DFT results

compound  space group  system  lab value  method  remark  result
NaNiSn3O8  Cm  -  -  PBE+U  -  lattice constant a 14.66 Å; unit cell dimension b 3.209 Å; c 10.28 Å; conventional unit-cell parameter β 133.4 deg
trirutile-type MgTa₂O₆  -  -  -  GGA-PBEsol  -  hole effective mass (harmonic mean over directions) 1.967 mₑ
Co2Ni2Ag  R-3m  -  -  PET-OMat-S (machine-learned potential)  -  Hill-averaged shear modulus G_H 65.53 GPa; Young's modulus E in the Hill approximation 173.3 GPa; c11 292.4 GPa; c12 132.8 GPa; c13 85.21 GPa; c33 280.1 GPa
monoclinic Al₄P₂AsSb  Cm, monoclinic  keeping the Ga₄P₂AsSb lattice  -  GGA-PBEsol  -  Hill-averaged shear modulus G_H 38.86 GPa; Young's modulus E in the Hill approximation 99.70 GPa; Poisson's ratio (Voigt–Reuss–Hill average) 0.283; isotropic aggregate V_P 6.189 km/s; polycrystalline transverse sound velocity 3.405 km/s
Al6P3As2Sb  Cm  -  -  MACE-MPA-0+D3(BJ) (machine-learned potential)  without LO-TO splitting  highest Γ-point phonon frequency 434 cm-1
Sn₄Te₃Se  -  2D sheet  -  GGA-PBE  -  conduction band minimum below the vacuum level 3.4 eV
monoclinic HfZrCl₈  P2, monoclinic  -  -  PBE+D3(BJ)  -  lattice constant a 6.193 Å; unit cell dimension b 7.394 Å; c 6.318 Å; D_calc 3.351 g/cm^3; mean nearest-neighbor separation 2.386 Å; conventional unit-cell parameter β 108.6 deg
orthorhombic Zr₁₁VO₂₄  Pmm2, orthorhombic  (001) in-plane biaxial strain of +3%, no out-of-plane cell relaxation  -  GGA-PBE  -  net spin moment 0.0 μB/atom
orthorhombic EuNdSi₉  Pmmn, orthorhombic  -  -  PBE+U  -  E_form -0.1 eV per atom
orthorhombic TaVO₄  Cmmm, orthorhombic  -  -  r2SCAN+rVV10  -  DOS near E_F (about ±0.2 eV) 0.333 states/eV per atom; spin polarization near E_F 99.99 %; maximum local spin moment 1.823 μ_B
rock-salt PbTe  Fm-3m  -  shear modulus = 23.1 GPa, Young's modulus = 56 GPa (cubic, 293 K, polycrystal average from single-crystal data), C11 = 125.8 GPa (10 K, measured by Houston et al.), C12 = 7.64 GPa (single crystal, 303.2 K), C44 = 13.4 GPa (NaCl structure, single crystal, 298 K, ultrasonic), Poisson's ratio = 0.26  PET-OMAD-S (machine-learned potential)  -  Hill-averaged shear modulus G_H 19.66 GPa; Young's modulus E in the Hill approximation 50.58 GPa; c11 114.5 GPa; c12 1.84 GPa; c44 7.91 GPa; Poisson's ratio (Voigt–Reuss–Hill average) 0.286
NaCl-type YS  -  -  -  LDA  -  DOS near E_F (about ±0.2 eV) 0.434 states/eV per atom; average band velocity magnitude at E_F 9.169 10⁵ m/s
MoSiC2  P3m1  +1.5% uniaxial strain along [0001]  -  r²SCAN  without LO-TO splitting  highest Γ-point phonon frequency 781 cm-1
monoclinic Ba₂LaNbO₆  C2/m, monoclinic  -  volume = 15.61 Å³/atom (300 K, diffraction)  PET-OMAD-S (machine-learned potential)  -  atomic volume 16 A^3/atom
zinc-blende SnGe  -  biaxially strained by -1.5% in the (110) plane  -  LAK  -  DOS near E_F (about ±0.2 eV) 0.009 states/eV per atom
wurtzite BN  -  -1% strain applied along the [0001] axis  unstrained BN (wurtzite, P63mc): a = 2.55 Å (300 K), density = 3.48 g/cm³ (300 K)  GGA-PBEsol  -  lattice constant a 2.544 Å; c 4.163 Å; D_calc 3.532 g/cm^3; mean nearest-neighbor separation 1.559 Å; min. N–1NN distance 1.559 Å; maximum distance from N to its first-shell neighbors 1.560 Å
cubic CaCdCo₄O₈  F4̄3m, cubic  -  -  GGA-PBE  doubtful  hole effective mass (harmonic mean over directions) 5.958 mₑ
CaMnBiBr  Pmm2  -  -  GGA-PBEsol  not the ground state  D_calc 5.585 g/cm^3; mean nearest-neighbor separation 2.773 Å; lattice constant a 4.497 Å; unit cell dimension b 5.506 Å; c 4.610 Å; average distance from the Bi site to its 6 nearest neighbors 3.097 Å
orthorhombic W₃GeO₈  Pmmm, orthorhombic  keeping the Sn₃GeO₈ lattice  -  GGA-PBEsol  -  DOS near E_F (about ±0.4 eV) 0.612 states/eV per atom
hexagonal Ag₂O  -  -  Ag2O (Pn-3m): volume = 17.98 Å³/atom (diffraction)  LAK  -  atomic volume 16 A^3/atom
cubic Bi₂TiAlO₆  Fm3̄m, cubic  -  -  PW91  doubtful: it includes the strain energy of another functional's geometry  E_form -2.0 eV per atom
In2GaAs3  P3m1  -  -  PET-OMAD-S (machine-learned potential)  -  E_form -0.2 eV per atom
GeSi4C5  Cm  -  -  GGA-PBEsol  -  DOS near E_F (about ±0.2 eV) 0.099 states/eV per atom
α-quartz SiO₂  P3₂21, trigonal  biaxially strained by +0.5% in the (0001) plane  unstrained SiO2 (P42/mnm): optical gap = 8.75 eV (single crystal, 290 K, optical absorption threshold)  GGA-PBEsol  -  theoretical lowest direct bandgap 6.015 eV
trigonal W₄Se₅Te₃  P3m1, trigonal  biaxially strained by -1.5% in the (0001) plane  -  PBE+D3(BJ)  -  E_strained − E_unstrained 6.476 meV/atom; avg. in-plane stress (+ = tension) -3.254 GPa
CSi7  P3m1  -  -  PET-MAD-S 1.6 (machine-learned potential)  without LO-TO splitting  highest Γ-point phonon frequency 749 cm-1
monoclinic ScAlN₂  C2, monoclinic  -  -  PET-OMAD-S (machine-learned potential)  -  E_form -1.6 eV per atom
orthorhombic NbTiMoN₃  Amm2, orthorhombic  biaxially strained by +0.8% in the (001) plane  -  LAK  -  DOS near E_F (about ±0.2 eV) 0.079 states/eV per atom
monoclinic CaMgTe₄  P2₁/c, monoclinic  -  -  GGA-PBEsol  -  bulk modulus B_0 37 GPa
tetragonal VAuZn₂  P4/mmm, tetragonal  -  -  GGA-PBEsol  -  theoretical bandgap energy 0.0 eV
trigonal MgZn₃Se₄  P3m1, trigonal  biaxially strained by +3% in the (0001) plane  -  PET-OMAD-S (machine-learned potential)  -  atomic volume 24 A^3/atom
tetragonal Cr₃Mn₃Zn₂C₂  P4̄m2, tetragonal  -  -  GGA-PBEsol  -  net spin moment 1.1 μB/atom